DFT results

1. hexagonal GdSH (P6$_3$/mmc): PET-OMat-S (machine-learned potential) (remark: without LO-TO splitting) ω$_{max}$(Γ) 1099 cm⁻¹
2. rhombohedral Tl$_2$Ga$_2$AlAs$_5$ (R3m): DFT (PBEsol) K$_0$ 58 GPa
3. monoclinic ordered Ba$_{0.5}$Ca$_{0.5}$HOAt (Cm): PET-MAD-S 1.6+D3(BJ) (machine-learned potential) volume per atom 25.5 Å^3/atom
4. rhombohedral GdTlS$_2$ (R$\bar{3}$m): DFT (PBEsol) net spin moment 1.75 μB/atom
5. orthorhombic Cu$_2$CdGeS$_2$Se$_2$ (Fmm2), -2.4% biaxial strain in the (001) plane: r2SCAN meta-GGA calculated minimum direct band gap 0.503 eV
6. LiNbO3-type ZnSnO$_3$ (R3c), +3% biaxial strain in the (11-20) plane, other dimensions held: DFT (PBEsol) (remark: doubtful) static dielectric constant 21.4
7. orthorhombic Ca$_2$EuLa$_3$Zn$_3$In$_3$ (Imm2): HSE12s calculated electronic band gap 0.00 eV
8. cubic NbWMo$_2$ (F$\bar{4}$3m): PET-OMAD-S (machine-learned potential) longitudinal wave velocity of the polycrystalline aggregate 5.399 km s⁻¹, speed of sound (shear waves, polycrystal) 2.653 km s⁻¹, Debye temperature from elastic constants 352.8 K
9. monoclinic CaBi$_2$S$_2$O$_2$ (Cm): SevenNet-0 (machine-learned potential) volume per atom 25.4 Å^3/atom
10. ScPt2Zn3 (P6/mmm), +0.5% biaxial strain in the (0001) plane: r2SCAN meta-GGA lattice constant a 5.128 Å, cell parameter along the c axis 4.272 Å, density 10.77 g/cm^3, mean distance to the closest neighbouring atom 2.642 Å, smallest first-neighbour distance of scandium 2.961 Å, maximum first-shell bond length around scandium 2.961 Å
11. rhombohedral CrAl$_3$Ga (R$\bar{3}$m): DFT (PBEsol) Hill-averaged shear modulus G$_H$ 70.62 GPa, E$_{VRH}$ 169.9 GPa, frequency of the highest optical mode at Γ in the computed cell 429.1 cm⁻¹, Poisson's ratio (Hill) 0.203, longitudinal wave velocity of the polycrystalline aggregate 7.075 km s⁻¹, speed of sound (shear waves, polycrystal) 4.318 km s⁻¹
12. orthorhombic Ga$_2$NSb (Pmc2$_1$), at 8 GPa: DFT (PBEsol) volume per atom 17.2 Å^3/atom
13. Ba2ZnAl (R3m): HSE06 hybrid DFT volume per atom 42.6 Å^3/atom
14. Na2O (Pnma): PET-MAD-S 1.6 (machine-learned potential) volume per atom 12.9 Å^3/atom; vs experiment: Na2O (Fm-3m): volume = 14.25 Å³/atom (diffraction)
15. hexagonal Nb$_3$VAu$_3$ (P$\bar{6}$m2): PET-OMat-S (machine-learned potential) (remark: not the ground state) heat of formation 0.14 eV per atom
16. tetragonal CaCuAsN (P4/nmm): PET-OMat-S (machine-learned potential) (remark: without LO-TO splitting) ω$_{max}$(Γ) 756 cm⁻¹